GdAc4S5 (gadolinium actinium sulfide) (space group I4/m)
functional: r²SCAN+rVV10
V/N: 26.8 Å^3/atom

TlBa2VO6 (thallium barium vanadium oxide) (space group Fm-3m)
functional: r2SCAN
largest principal effective mass of holes: 1.15 m_0
splitting between the top two valence bands at the VBM: 0.27 eV
minimum energy separation to the next conduction band for states near the CBM: 0.32 eV
minimum splitting between the top two valence bands near the VBM: 0.00 eV
absolute CBM offset between spin channels: 0.00 eV
absolute VBM offset between spin channels: 0.00 eV

FPRuSr (space group P4/nmm)
functional: r2SCAN
resistivity ρ at 300 K: 22.9 μΩ-cm

As2LaNi4P2Sr (space group P4/mmm)
functional: r2SCAN
V/N: 16.9 Å^3/atom

ordered Sn0.5Si0.5F3 (space group P1)
functional: PBEsol
remark: without LO-TO splitting
ω_max(Γ): 715 cm-1

Cs2InAlF6 (space group Fm-3m)
functional: r²SCAN+rVV10
V/N: 17.9 Å^3/atom

Sc3Be8P8 (scandium beryllium phosphide) (space group P-3m1)
functional: r²SCAN, Reuss's bound at 300 K
B_R (300 K, r2SCAN): 92.3 GPa

Mg2CdIn (space group I4/mmm)
functional: r²SCAN, from the optical spectrum
intraband plasma frequency: 8.07 eV

GeNa2O4Sr (space group Cmc2_1)
functional: r2SCAN
hydrostatic piezoelectric charge coefficient: 14.0 pC/N
algebraically smallest principal piezoelectric strain constant under a polar-axis field: -20.7 pC/N
largest shear piezoelectric strain constant: 48.5 pC/N
largest squared coupling factor of the thickness-shear mode: 8.7 %

TaH (tantalum hydride) (space group P4_2/mmc)
functional: r2SCAN
magnetic moment per atom: 0.00 μB per atom

NbMo2Ga intermetallic (space group P4_2/mmc)
functional: r2SCAN
density: 9.36 g/cm^3
energy above the convex hull of competing phases: 34 meV atom⁻¹
cohesion energy: 5.35 eV/atom
electronic DOS g(E_F): 0.50 per eV per atom

Ta2WOs intermetallic (space group P4/mmm)
functional: r2SCAN
V/N: 16.4 Å^3/atom

Cd2Mn3O8 (space group C2/m)
functional: r²SCAN+U
conduction-band density of states effective mass: 3.19 m_0
minimum energy separation to the next conduction band for states near the CBM: 0.04 eV
electron effective mass in the lightest direction: 1.43 m_0
m*_e along the heaviest axis: 2.30 m_0
energy separation to the next conduction band at the CBM: 0.33 eV
density of states effective mass of holes m_dh: 3.30 m_0

InBi intermetallic (space group I4/mmm)
functional: r²SCAN+rVV10
V/N: 29.6 Å^3/atom
measured: InBi (P4/nmm): volume = 29.88 Å³/atom (diffraction)

B2Co4ScSi2Y (space group P4/mmm)
functional: r2SCAN
density: 5.90 g/cm^3
energy above the convex hull of competing phases: 68 meV atom⁻¹
cohesion energy: 5.47 eV/atom
electronic DOS g(E_F): 0.44 per eV per atom

As7NbO13 (space group R3m), gap: G0W0
functional: the Bethe-Salpeter equation (on r²SCAN's bands, from G0W0's gap)
calculated excitation energy of the lowest bright exciton (using the G0W0 quasiparticle gap): 5.22 eV